First-principles data

Ga₄PN₃ [P4̄3m], at a pressure of 15 GPa
functional: SevenNet-l3i5+D3(BJ) (machine-learned potential)
remark: without LO-TO splitting
highest Γ-point phonon frequency: 626 cm-1

HfCrNO [R3m], on the lattice of HfTiNO
functional: LDA
magnetic moment per atom: 0.3 μ_B/atom

SnZnSeTe [R3m]
functional: PBEsol
calculated density: 6.666 g/cc
nearest-neighbor distance averaged over all atoms: 2.811 angstrom
lattice parameter a: 4.082 angstrom
c-axis lattice parameter: 20.23 angstrom
avg. NN distance at the Sn site (6 neighbors): 3.027 angstrom

iron aluminate spinel, uniaxial [110] strain of +1%
functional: PBE
volume: 10 Å³/atom
experiment: unstrained FeAl2O4 (Fd-3m): volume 9.69 Å³/atom (diffraction)

W₆Ir₅Pt [Pmm2]
functional: revTPSS
calculated band-gap energy: 0.0 eV

WMoS₂Se₂, free-standing 2D crystal, uniaxial strain of +3.2% parallel to the shortest primitive vector, no Poisson relaxation
functional: GFN1-xTB (tight binding)
energy relative to the unstrained structure: 8.810 meV/atom
uniaxial stress (tension positive): 2.736 N/m

MgLi₂SiS₄ [Pmn2₁]
functional: r²SCAN+D4
remark: doubtful
hole effective mass (harmonic mean over directions): 1.453 m₀

GaAl₅P₂Sb₄ [Cm], uniaxial [010] strain of +3%
functional: PBEsol
hole effective mass (harmonic mean over directions): 0.219 m₀
energy relative to the unstrained structure: 6.174 meV/atom
stress along the uniaxial loading direction (positive for tension): 2.523 GPa